According to DFT (PBEsol), scheelite-type MoBaO$_{4}$ (at 12 gigapascals) has a m$_{e}$* of 1.81 m_e.

At the r2SCAN meta-GGA level, vacancy-ordered double perovskite SnCs$_{2}$Cl$_{6}$ ((001) biaxial strain, ε = -1%) shows a cell volume per atom of 31.4 Å³ per atom. In experiments on unstrained SnCs2Cl6 (Fm-3m), the volume is 30.97 Å³/atom (diffraction).

At the DFT (PBE) level, In$_{2}$ScYN$_{4}$ [P4mm] shows a calculated bandgap of 0.61 eV.

At the LAK level, ordered Sn$_{0.5}$Ge$_{0.25}$Si$_{0.25}$ [P$\bar{4}$m2] shows a m$_{h}$* (harmonic average over directions) of 0.084 m_e.

According to SevenNet-0 (machine-learned potential), rocksalt MgS [Fm$\bar{3}$m] (uniaxially strained by -1.5% along [110]) has a cell volume per atom of 17.7 Å³ per atom. Measurements on unstrained MgS (Fm-3m) find a volume of 17.61 Å³/atom (diffraction).

At the DFT (PBEsol) level, ordered W$_{0.5}$Mo$_{0.5}$N [P3m1] shows a min. optical phonon freq. at Γ (imag. as negative) of 93.35 cm-1.

At the PBEsol+D3(BJ) level, LiF shows a m$_{e}$* of 0.89 m_e.

According to DFT (PBEsol), hcp Re (under biaxial strain of +3% in the (10$\bar{1}$0) plane, other dimensions fixed) has a min. optical phonon freq. at Γ (imag. as negative) of -40.08 cm-1.

According to PBE+SOC, AgTa$_{3}$ [Pm$\bar{3}$m] has a cell volume per atom of 18.0 Å³ per atom.

According to r²SCAN0, InAl$_{2}$N$_{3}$ [P$\bar{3}$m1] has a calculated bandgap of 5.05 eV.

According to TPSS, cubic HgF$_{2}$ (at 1.5 gigapascals) has a m$_{e}$* of 0.30 m_e.

According to r2SCAN meta-GGA, nitratine (NaNO$_{3}$) (at 5 gigapascals) (remark: doubtful) has a m$_{e}$* of 2.75 m_e.

According to PET-OMAD-S (machine-learned potential), CuLi [P4/mmm] has a bulk modulus B of 57 GPa.

According to PET-MAD-S 1.6 (machine-learned potential), KNa2Sb [Fm-3m] (at 3 GPa) has a cell volume per atom of 25.4 Å³ per atom.

At the SevenNet-l3i5 (machine-learned potential) level, Zn$_{2}$CaSb$_{2}$ [P$\bar{3}$m1] shows a cell volume per atom of 26.2 Å³ per atom. In experiments on it, the volume is 25.50 Å³/atom (diffraction).

At the DFT (PBEsol) level, PdMgLiSb [F$\bar{4}$3m] shows a min. optical phonon freq. at Γ (imag. as negative) of 100.1 cm-1.

According to PET-OMAD-S (machine-learned potential), AlGaInP$_{3}$ [P3m1] has a Hill shear modulus of 36.42 GPa, a Young's modulus (Voigt–Reuss–Hill average) of 93.89 GPa, a C$_{11}$ of 128.7 GPa, a C$_{12}$ of 49.32 GPa, a C$_{13}$ of 41.30 GPa and a C$_{33}$ of 146.0 GPa.

According to HSE06@PBE, Li$_{2}$CN$_{2}$ [I4/mmm] (uniaxially strained by -1% along [001]) has a calculated minimum direct band gap of 4.816 eV.

At the PBEsol on HSE06 bands with spin–orbit coupling level, Zn$_{2}$MgO$_{3}$ [I$\bar{4}$m2] (uniaxially strained by +1.5% along [001]) shows a directionally averaged electron mobility at 300 K of 212.8 cm2/V·s, a longitudinal electron mobility (parallel to stress, 300 K) of 213.4 cm2/V·s and a μ$_{n}$ (⊥ stress, avg., 300 K) of 212.5 cm2/V·s.

At the r2SCAN meta-GGA level, calcite (CaCO$_{3}$) shows a cell volume per atom of 12.3 Å³ per atom. Measurements on CaCO3 (R-3c) find a volume of 12.27 Å³/atom (diffraction).

At the r2SCAN meta-GGA level, V$_{2}$ZrC$_{3}$ [I4/mmm] (remark: without LO-TO splitting) shows a highest optical phonon frequency at Γ of 720 cm-1.

According to GFN1-xTB (tight binding), c-BN ((110) biaxial strain, ε = +2%) has a m$_{e}$* of 0.95 m_e.

At the GW (G0W0 from PBEsol) level, layered lithium cobalt oxide [#166] (at p = 1.5 GPa) shows a calculated bandgap of 1.87 eV.

At the HSE06@PBE level, wurtzite ZnO [P63mc] (+3.6% biaxial strain in the (0001) plane) shows a calculated minimum direct band gap of 2.568 eV. Experimentally, unstrained ZnO (P63mc) has a band gap of 3.35 eV (300 K).